DFT results

- Al3InAs4 (space group P-43m, #215), P = 1.5 GPa: r2SCAN lattice constant a 5.741 Å, density 4.348 g cm⁻³, average nearest-neighbor distance ⟨dNN⟩ 2.470 Å, minimum first-shell distance around Al 2.453 Å, maximum distance from Al to its first-shell neighbors 2.453 Å, relative volume change -1.998 %
- RhTeS2 (space group C2/m, #12), +2.4% (001) biaxial strain: HISS lowest zone-center optical phonon frequency (negative if imaginary) -34.23 cm-1
- CaGa2Si2 (space group P63/mmc, #194): PBEsol atomic volume 20.3 Å³ per atom
- Ba4Tl3InBi2As2 (space group Cm): MACE-MPA-0+D3(BJ) (machine-learned potential) modulus of rigidity (Hill average) 17.53 GPa, Young's modulus E in the Hill approximation 44.43 GPa, maximum phonon frequency at Γ (simulation cell) 125.8 cm-1, ΔH_mix relative to Ba4Tl3InAs4 (Cm) and Ba4Tl3InBi4 (Cm) 14.35 meV/atom, isotropic Poisson ratio (VRH) 0.268, longitudinal wave speed cL in a polycrystal 2.792 km/s
- InAl5As3Sb3 (space group P3m1, #156): r2SCAN atomic volume 27.0 Å³ per atom
- HfTiSb (space group P4/nmm, #129): r2SCAN+D3(BJ)-ATM calculated electronic band gap 0.00 eV
- HfZr3O8 (space group C222): PBEsol lowest zone-center optical phonon frequency (negative if imaginary) 114.3 cm-1, average ε∞ 4.404, lattice thermal conductivity at 300 K, averaged over x, y and z 10.06 W/(m·K), average κL at 300 K (isotopically pure) 10.12 W/(m·K), directionally averaged long-wavelength refractive index 2.099
- MgCdSTe (space group R3m, #160), +2% (0001) biaxial strain: LDA (VWN) calculated minimum direct band gap 0.711 eV
- CsRbCaThSe4 (space group P2/m): HSE06 (remark: doubtful: it includes the strain energy of another functional's geometry) ΔH_mix relative to Rb2CaThSe4 (P2/m) and Cs2CaThSe4 (P2/m) -0.644 meV/atom
- Cd4S2SeTe (space group R3m, #160), +1.5% [1-100] uniaxial strain: r2SCAN atomic volume 28.6 Å³ per atom
- Ru2Rh4In5Ga (space group I4mm), +3% uniaxial strain along [110]: PET-MAD-S 1.6 (machine-learned potential) atomic volume 16.1 Å³ per atom
- PbPtS3Se (space group C2/m, #12): r2SCAN E_f -0.31 eV/atom
- MgLa2SnO6 (space group R-3, #148), +2.4% [0001] uniaxial strain: HISS (remark: without LO-TO splitting) highest Γ-point phonon frequency 713 cm-1; vs observed: unstrained MgLa2SnO6 (P21/c): highest zone-centre phonon = 668.6 cm⁻¹ (powder, Raman)
- InScZnO4 (space group R3m): DD-r2SCANH calculated minimum direct band gap 4.166 eV
- LiZrPdGa (space group F-43m, #216): SOGGA (remark: doubtful) εs 26.6
- Hf2RhCu3 (space group P4mm, #99): r2SCAN lowest zone-center optical phonon frequency (negative if imaginary) 75.75 cm-1